First-principles data

DFT-PBE predicts that PrNi2BGe (Cmcm) has a volume of 15.4 Å³/atom.
PET-MAD-S 1.6 (machine-learned potential) predicts that C5VZr4 (R-3m) has a volume of 12.3 Å³/atom.
WC predicts that sphalerite (zinc sulphide) (+0.8% uniaxial strain along [111]) has a volume of 19.3 Å³/atom. When unstrained ZnS (F-43m) is measured, the volume is 19.78 Å³/atom (diffraction).
DFT (LDA) gives NiAs-type chromium antimonide (P63/mmc) a volume of 19.0 Å³/atom. Experimentally, it has a volume of 19.88 Å³/atom (diffraction).
DFT-PBEsol gives rock-salt NbC (Fm-3m) (at 4.5 GPa) a volume of 10.8 Å³/atom. When NbC (Fm-3m) at ambient pressure is measured, the volume is 11.16 Å³/atom (diffraction).
DFT-PBEsol gives As2Ga3N (P3m1) a volume of 18.8 Å³/atom.
PET-MAD-S 1.6 (machine-learned potential) predicts that Ge3Ru4Si (R3) has a volume of 14.1 Å³/atom.
r2SCAN+rVV10 gives MoSe3TeZr (P3m1) a volume of 24.1 Å³/atom.
RPBE predicts that TaW (Cmmm) (-1.5% uniaxial strain along [100]) has a volume of 17.2 Å³/atom.
DFT-PBEsol predicts that AlInO3 (C2/m) has a volume of 11.8 Å³/atom.
DFT-PBEsol predicts that CuNiSc2V2 (P4/mmm) has a volume of 15.0 Å³/atom.
SevenNet-l3i5 (machine-learned potential) predicts that ScTaGa2As2 (F222) (+1% biaxial strain in the (100) plane) has a volume of 18.1 Å³/atom.